DFT results

Zn35MnO36 (P3m1) / r2SCAN / energy separation to the next band at the valence band maximum 0.00 eV / minimum energy spacing between the highest and second-highest valence bands near the band edge 0.00 eV / magnitude of the exchange splitting of the valence band edge 0.94 eV
Ca₂HfF₈ (C2/m, No. 12) / r²SCAN+rVV10 / E_f -4.18 eV/atom
CaAg₂Te₂(101̄1) surface (P3̄m1, No. 164) / r²SCAN+rVV10 / ionization potential 4.80 eV
Mg2CdZn2Se5 (Imm2) / r²SCANh / E_f -1.11 eV/atom
Ho₄Zr₃O₁₂(012̄) surface (P1̄, No. 2) / band alignment in G0W0 (on r²SCAN's bands) (remark: 4f levels left out) / G₀W₀ ionization energy (IE) of the lowest-energy facet 7.94 eV / G0W0 electron affinity of the most stable surface 1.50 eV
Pd₇Se₂ (P2₁/c, No. 14) / r²SCAN+rVV10 / calculated electronic band gap 0.00 eV
Sr(SCN)₂ (strontium thiocyanate) (C2/c, No. 15) / HSE06 / net magnetization 0.00 μ_B/atom
Y2Zr2O7 (Fd-3m) / an optimally tuned hybrid with spin-orbit coupling / calculated electronic band gap 5.11 eV
Cu2CdSiS4 (Pmn21) / r2SCAN / E_f -0.65 eV/atom
Sc₄GaS₂(023) surface (Cmcm, No. 63) / r2SCAN / E_surf 1.14 J/m^2
Ba₂Ca₂Cu₃HgO₈ (Hg-1223) (P4/mmm, No. 123) / r2SCAN / net magnetization 0.00 μ_B/atom
AgCd₂GaS₄ (Pmn2₁, No. 31) / HSE06 / calculated minimum direct energy gap 2.25 eV [observed: band gap 2.28 eV (single crystal, 297 K, optical absorption edge)]